[DFT (PBEsol)] Ba₂HfMnO₆ in P4/mmm, lattice fixed to that of Ba₂TiMnO₆: maximum local spin moment = 2.732 Bohr magnetons
[PBE+U] Cu₂MnFeO₄ in C2/c: maximum local spin moment = 4.470 Bohr magnetons
[PBE+U] EuGd₂Se₄ in I-42d: maximum local spin moment = 6.870 Bohr magnetons
[DFT (r2SCAN)] Cs₂MnTe₂ in Ibam, -4.5% [010] uniaxial strain: maximum local spin moment = 4.388 Bohr magnetons, strain energy = 8.155 meV per atom, axial stress under uniaxial loading (tensile positive) = -1.331 GPa
[vdW-DF-cx] La₂FeAlO₆ in R-3, +3% (0001) biaxial strain, out-of-plane dimension fixed: maximum local spin moment = 3.860 Bohr magnetons
[DFT (PBE)] V4GaS8 in F-43m, +2.4% uniaxial strain along [001]: maximum local spin moment = 1.211 Bohr magnetons, strain energy = 2.971 meV per atom, axial stress under uniaxial loading (tensile positive) = 2.278 GPa; vs observed: V4GaS8 (R3m): ordered moment 0.3 μB (for V, the larger of two sites' moments, at 1.5 K, by neutron diffraction, on a powder)
[PBE+U] VMn₄CdO₈ in C2: maximum local spin moment = 4.620 Bohr magnetons
[DFT (PBE)] Mo₆Mn₆P₇ in P-6: maximum local spin moment = 2.850 Bohr magnetons
[r2SCAN+rVV10] CdI2-type cobalt dibromide: maximum local spin moment = 2.582 Bohr magnetons; vs observed: ordered moment 2.86 μB (for Co, 4.2 K)
[LDA+U] β-manganese(IV) oxide in P4₂/mnm, -1% (001) biaxial strain: maximum local spin moment = 2.473 Bohr magnetons; vs observed: unstrained MnO2 (P42/mnm): ordered moment 2.34 μB (for Mn)
[PBE+U] BaVSi₂O₇ in Cmcm: maximum local spin moment = 1.070 Bohr magnetons
[DFT (PBE)] dirubidium hexafluoromanganate (Rb₂MnF₆) in Fm-3m: maximum local spin moment = 2.831 Bohr magnetons
[RPBE] CaFeSi₂O₆ hedenbergite: maximum local spin moment = 3.579 Bohr magnetons
[DFT (r2SCAN)] Rb2AgVO4 in Cmc21: maximum local spin moment = 0.000 Bohr magnetons
[SCAN] In2Mn2O7 in Fd-3m, spins alternating (001) planes: maximum local spin moment = 2.746 Bohr magnetons
[HSEsol] MnFeSSe, 2D sheet, uniaxially strained in-plane by -1.2%, normal to a shortest lattice vector (remark: doubtful): maximum local spin moment = 3.836 Bohr magnetons
[PBE+U] SrCr4O8 in R-3m: maximum local spin moment = 2.870 Bohr magnetons
[LDA+U] CoNiF₄ in Cmmm: maximum local spin moment = 2.668 Bohr magnetons
[DFT (PBE)] CdCoTe2 in P-4m2, on the lattice of CdMnTe2: maximum local spin moment = 2.070 Bohr magnetons
[DFT (PBE)] ZrVCl6 in Fm-3m, on the lattice of ZrTaCl6: maximum local spin moment = 2.621 Bohr magnetons
[revTPSS] NaCrO2 in C2/m, at 8 GPa: maximum local spin moment = 2.691 Bohr magnetons
[HSEsol] LiNiP₂O₇ in C2, -0.8% (100) biaxial strain: maximum local spin moment = 0.915 Bohr magnetons
[PBE+U] MgCo₂F₈ in I422: maximum local spin moment = 3.190 Bohr magnetons
[PBE+U] Tl₆MnO₄ in P6₃mc: maximum local spin moment = 4.510 Bohr magnetons
[DFT (r2SCAN)] Pb2CuTeO6 in I4/m, -1% biaxial strain in the (001) plane: maximum local spin moment = 0.679 Bohr magnetons, strain energy = 1.798 meV per atom, ⟨σ∥⟩ (tension positive) = -2.235 GPa
[AM05] KLaRu₂O₆ in P4/mmm (remark: doubtful): maximum local spin moment = 0.004 Bohr magnetons
[hybrid DFT (HSE06)] manganese dibromide (MnBr₂), 2D sheet (remark: not the ground state): maximum local spin moment = 4.570 Bohr magnetons
[DFT (r2SCAN)] CdMnGeO₅ in C2/c: maximum local spin moment = 2.910 Bohr magnetons
[r2SCAN+rVV10] LiCr₃O₈ in Pnnm, +2% [001] uniaxial strain (remark: not the ground state): maximum local spin moment = 2.304 Bohr magnetons
[DFT (PBE)] NbTi3O8 in C222: maximum local spin moment = 0.106 Bohr magnetons
[hybrid DFT (HSE06)] Mn2P2O7 in P21/c, +1.6% biaxial strain in the (001) plane, other dimensions held (remark: not the ground state): maximum local spin moment = 4.614 Bohr magnetons
[DFT (r2SCAN)] Li₂Co₃SbO₈ in R-3m: maximum local spin moment = 0.000 Bohr magnetons